Simulation summary

In the lab, bulk LaCuOSe (P4/nmm) shows a band gap of 2.82 eV.
Q: What does hybrid DFT (HSE06) give for the (100) face of LaCuOSe (space group P4/nmm, tetragonal) (8.0 Å film)?
A: The theoretical band gap is 2.35 eV.

Task: estimate the MS2 result for the (11-20) face of LaYO3 (space group P3m1, trigonal) (7.6 Å film).
Answer: theoretical lowest direct bandgap 3.345 eV

Q: What does DFT (LDA) give for Sn3GeS6Se2 (space group C2/m, monoclinic)?
A: The ΔEf is -0.41 eV atom⁻¹.

Task: estimate the DFT-PBEsol result for the (010) surface of NbVO5 (space group Cm) (7.4 Å film).
Answer: surface energy per unit area 0.47 J/m2

Q: What does DFT-PBE give for the (0001) surface of rhombohedral Sb (space group R-3m) (7.4 Å film) (remark: doubtful)?
A: The DOS within ~0.2 eV of EF is 0.087 states/eV per atom.

Measurements on BiOI (P4/nmm) find a band gap of 1.73 eV.
Task: estimate the HSE06@PBE result for BiOI (space group Pnma, orthorhombic).
Answer: theoretical band gap 2.80 eV

Task: estimate the DFT-PBE result for Li2KAgF4 (space group I-4).
Answer: mean clamped-ion dielectric constant 2.309, zero-frequency electronic refractive index (directional average) 1.520 and double refraction (ne − no) -0.011

Experiment gives SnO2 (P42/mnm) an electron affinity of 4.45 eV.
Q: What does DFT-PBE give for the (0001) face of SnO2 (space group P3221, trigonal) (10.4 Å film)?
A: The conduction band minimum below the vacuum level is 5.59 eV.

Q: What does DFT-PBEsol give for Zn substituting for Ga (site 2 of 3) in InGa3O6 (space group R3) (16.7% Zn) (remark: doubtful)?
A: The net spin magnetic moment per cell is 1 μ_B.

Measurements on InAs (F-43m) find a surface energy of 0.43 J/m² (single crystal, (110) face, indentation).
Task: estimate the DFT-PBEsol result for the (10-10) face of WZ InAs (14.9 Å film).
Answer: surface energy per unit area 0.47 J/m2

Q: What does DFT (LDA) give for the (0001) face of Au2Cu (space group P-3m1, trigonal) (6.6 Å film) (remark: doubtful: the k-mesh, or the interpolation on it, may be too coarse)?
A: The work function Φ is 5.13 eV.

Q: What does MACE-MPA-0 (machine-learned potential) give for TiTaNbC3 (space group I4mm, tetragonal)?
A: The V/N is 10.9 Å^3/atom.

Task: estimate the DFT-PBE result for In substituting for Sn (site 2 of 3) in SnGe (space group P3m1) (1 in 12).
Answer: DOS within ~0.4 eV of EF 0.153 states/eV per atom

Task: estimate the PET-OMat-S (machine-learned potential) result for the point defect Na_Hf in HfZrCN (space group R3m, rhombohedral) (1 in 7).
Answer: energy of substitution 4.02 eV

Task: estimate the PET-OMat-S+D3(BJ) (machine-learned potential) result for an isolated sheet of Bi2InSbTe3Se3 (space group Cm, monoclinic) (1 layer).
Answer: cleaving energy 0.40 J/m2

Task: estimate the DFT (r2SCAN) result for Si7C3Ge4 (space group R3m, rhombohedral).
Answer: DOS within ~0.4 eV of EF 0.101 states/eV per atom

Experimentally, La (Fm-3m) has a bulk modulus of 24.8 GPa (fcc).
Q: What does DFT (r2SCAN) give for fcc La (space group Fm-3m)?
A: The bulk modulus K is 22 GPa.

Q: What does DFT-PBE give for chalcopyrite ZnGeAs2 (space group I-42d, tetragonal)?
A: The maximum phonon frequency at Γ (simulation cell) is 256.6 cm^-1.

Task: estimate the DFT (LDA) result for the point defect As_S in tungstenite (WS2) (space group P63/mmc, hexagonal) (under +2.4% of biaxial strain in the (0001) plane, 1 in 16) (remark: doubtful: it includes the strain energy of another functional's geometry).
Answer: energy of substitution 1.98 eV

Q: What does vdW-DF2 give for a sheet of WMoSe3Te (space group C2/m) (2 layers)?
A: The E_vac − E_VBM is 4.67 eV.

Q: What does optB88-vdW give for the (100) face of AgIn (space group C2/m, monoclinic) (7.2 Å film)?
A: The DOS within ~0.2 eV of EF is 0.357 states/eV per atom.

Q: What does DFT-PBEsol give for TiSnGeSiO8 (space group P1)?
A: The ΔEf is -2.21 eV atom⁻¹.

Q: What does DFT-PBE give for the (001) face of B20 CoSi (space group P213, cubic) (8.8 Å film) (remark: doubtful: it includes the strain energy of another functional's geometry)?
A: The surface energy per unit area is 1.89 J/m2.

Q: What does DFT (r2SCAN) give for the (001) face of Ta3Ge5Si (space group C2, monoclinic) (13.4 Å film)?
A: The work function Φ is 4.40 eV.